compound	space group	system	theory	remark	V/N [Å³ per atom]	experiment
Ti3AlC2 MAX phase	-	-	DFT (PBE)	-	12.8	-
chalcopyrite CuInSe2	I-42d	+1.5% biaxial strain in the (001) plane	DFT (PBEsol)	-	24.3	unstrained CuInSe2 (I-42d): volume 24.26 Å³/atom (diffraction)
Mo2CoNiSi8	P2/m	-	PET-OMat-S (machine-learned potential)	-	14.4	-
PtSi	P63mc	-	SevenNet-l3i5 (machine-learned potential)	doubtful: it relaxed to a cell whose proportions differ from the given one's by over 8%	18.8	PtSi (Pnma): volume 14.95 Å³/atom (diffraction)
double perovskite ScBa2TaO6	-	ordering with P4/mmm symmetry, 100% of pairs unlike	SevenNet-0 (machine-learned potential)	-	14.4	-
ordered Hf0.5Zr0.5O2	P-4m2	-	vdW-DF2	-	12.2	-
ordered In0.375Ga0.625As	P3m1	-	PET-MAD-S 1.6 (machine-learned potential)	-	24.9	-
ordered Zr0.75Ti0.25O2	Pm-3m	-	rigid-ion Morse (force field)	-	10.8	-
Fe2CoPd	P4/mmm	-	EAM (force field)	-	12.5	-
Sn3ZnO4	Pmm2	ordering with Pmm2 symmetry, 45% of pairs unlike	SevenNet-0+D3(BJ) (machine-learned potential)	doubtful: it relaxed to a cell whose proportions differ from the given one's by over 8%	16.0	-
SrAl2SnO6	I-42m	at 2 GPa	r2SCAN meta-GGA	-	10.2	-
KGaSnO4	P63	-	DFT-LDA	-	16.9	-